Computed values

compound, symmetry, system, measured, theory, remark, result
(0001)-oriented trigonal CuTi4Te8 surface, P3m1, slab: large, -, "BEEF-vdW, on RPBE's structures", relaxed again to a c axis 11% longer than its try's, adsorption energy of Cl by BEEF-vdW 0.01 eV
marcasite-type RuSb2, -, -, -, r2SCAN, -, bulk modulus 126 GPa
(110)-oriented tetragonal ScVCo2Bi2 surface, I-42d, non-spin-polarized, -, r2SCAN, -, surface energy 1.43 J/m2
orthorhombic WRe5Ga6Si6, Pmm2, -, -, r2SCAN, -, shear modulus 163 GPa; Young's modulus 392 GPa
(20-21)-oriented hexagonal Nb2Co3Al surface, P6_3/mmc, -, -, r2SCAN, -, surface energy 2.57 J/m2
rhombohedral TlGaF6, R-3, -, -, an optimally tuned hybrid with spin-orbit coupling, -, theoretical band gap 7.29 eV
(1-10)-oriented triclinic Cu2Te2Se surface, P-1, -, -, r2SCAN, -, surface energy 0.14 J/m2
NiAs-type MnAs, -, -, saturation moment per atom = 1.7 μB (NiAs type), r2SCAN, -, net moment 1.83 μB/atom
triclinic Sb3AsI12Br8Cl24, P-1, -, -, HSE06, -, theoretical band gap 1.30 eV
Li11Mg2N5, P63/mmc, -, -, r2SCAN, -, energy of formation -0.53 eV/atom
Ba5BeTa24O66, P1, -, -, r2SCAN, -, energy of formation -3.15 eV/atom
monoclinic Co3FeNbTe4, Cm, -, -, r2SCAN, -, density 7.41 g/cm³; energy above competing phases 148 meV/atom; cohesive energy 3.98 eV/atom
rhombohedral YCu5S4, R3m, -, -, r2SCAN, -, density 5.41 g/cm³; cohesive energy 4.27 eV/atom
monoclinic YCd(OH)3Cl2, P2_1/m, -, -, HSE06+D3, -, volume 14.0 Å³/atom
orthorhombic Ni4GeO6, Pmma, -, -, HSE06, -, largest atomic moment 1.71 μB; magnetisation 0.00 T; lead of parallel spins over the best other order -73 meV per magnetic atom
monoclinic ordered HfGa0.5Al0.5, P2_1/c, -, -, r2SCAN, -, energy of formation -0.49 eV/atom
Lu2RuAl, P4/mmm, (001) surface, -, r2SCAN, -, surface energy 1.36 J/m2
Zr2VCo2IrGeBi2, Imm2, -, -, r2SCAN, -, shear modulus 68 GPa; Young's modulus 176 GPa
(201)-oriented monoclinic Mn5Si surface, C2/m, -, -, r2SCAN, -, work function 3.87 eV
triclinic GdY6ScSi8O28, P1, -, -, HSE06, -, theoretical least direct gap 6.78 eV
cubic SnTe, P2_13, -, "SnTe (Fm-3m): shear modulus = 20.8 GPa (isotropic average of measured elastic constants), Young's modulus = 51.2 GPa (ultrasonic pulse echo)", r2SCAN+rVV10, -, shear modulus 13 GPa; Young's modulus 32 GPa
rhombohedral Cs3Bi2Ta3O12, R-3m, -, -, r2SCAN, -, density 6.28 g/cm³; energy above competing phases 50 meV/atom; cohesive energy 5.64 eV/atom
cubic ordered MgTe0.25Se0.75, P-43m, -, -, r2SCAN+rVV10, -, net moment 0.00 μB/atom
LaCo4Zn, Cmmm, (010) surface, -, RPBE, "on the Co side of (010), next to Co", barrier to splitting gaseous N2 in RPBE 1.51 eV; transition-state energy for splitting N2 in RPBE 1.51 eV